DFT results

cubic perovskite lead metastannate was studied in r2SCAN meta-GGA (remark: doubtful), where its hole effective mass (harmonic mean over directions) equals 1.427 m_e. Pt1 S1 Se1 (P3m1, trigonal) was studied in PBE+D3(BJ), where its isotropic shear modulus μ (Hill approximation) equals 29.84 GPa, its E$_{VRH}$ equals 75.82 GPa, its C$_{11}$ equals 162.6 GPa, its C$_{12}$ equals 62.14 GPa, its C$_{13}$ equals 28.89 GPa and its C$_{33}$ equals 44.92 GPa. HfZr$_2$NbO$_8$ (hafnium zirconium niobium oxide) (Cm, monoclinic) was studied in WC, where its ΔE$_f$ equals -3.31 eV/atom. Experimentally, TiZn3 (Pm-3m) has a volume of 15.20 Å³/atom (diffraction). Within DFT (PBE), L12 TiZn$_3$ is found to have an average volume per atom of 15.1 Å3/atom.